At the DFT (PBEsol) level, tetragonal Pt3Ni3P2 (platinum nickel phosphide) in P-4m2 shows an enthalpy of formation of -0.13 eV atom⁻¹.
According to DFT (LDA), cubic PbSn intermetallic in Pm-3m has a volume per atom of 28.2 Å3/atom.
According to DFT (PBEsol), CuSn4 in Ccce (-3% biaxial strain in the (010) plane) (remark: doubtful: the k-mesh, or the interpolation on it, may be too coarse) has a volume per atom of 22.5 Å3/atom.
At the DFT (PBEsol) level, Rb2GeSnIBr5 in Pmmm shows a volume per atom of 36.3 Å3/atom.
According to PET-OMat-S (machine-learned potential), InGa2Al2P5 in R3m has a lowest optical-branch frequency at the BZ center (negative for an imaginary mode) of 48.21 cm^-1.
At the DFT (PBE) level, tetragonal W3Ni2 intermetallic in I4/mmm shows a volume per atom of 14.0 Å3/atom.
According to revTPSS, tetragonal ordered In0.5Al0.5Sb in P-4m2 ((110)-plane biaxial strain: +1%) has a volume per atom of 32.4 Å3/atom.
At the MACE-MPA-0 (machine-learned potential) level, NbTi3O8 in P2/m (+2% biaxial strain in the (010) plane) shows a strain energy Es of 7.784 meV atom⁻¹ and a mean in-plane stress (negative in compression) of 5.456 GPa.
Experimentally, LiPdGa2 (Fm-3m) has a volume of 13.87 Å³/atom (diffraction). According to DFT (LDA), LiPdGa2 in Fm-3m has a volume per atom of 13.6 Å3/atom.
At the DFT (PBE) level, cubic Na8MnP4 (sodium manganese phosphide) in Fd-3m shows a max. atomic spin moment ms of 2.540 μ_B.
At the PET-OMat-S (machine-learned potential) level, ThRu2Si2 in I4/mmm (remark: without LO-TO splitting) shows a highest optical phonon frequency at Γ of 379 cm^-1.
According to DFT (PBEsol), tetragonal Pb3Zr2S7 (lead zirconium sulfide) in I4/mmm (remark: doubtful: the gap is so narrow that the bands may be inverted) has a harmonic average of the effective mass of holes over crystal directions of 0.875 m_e.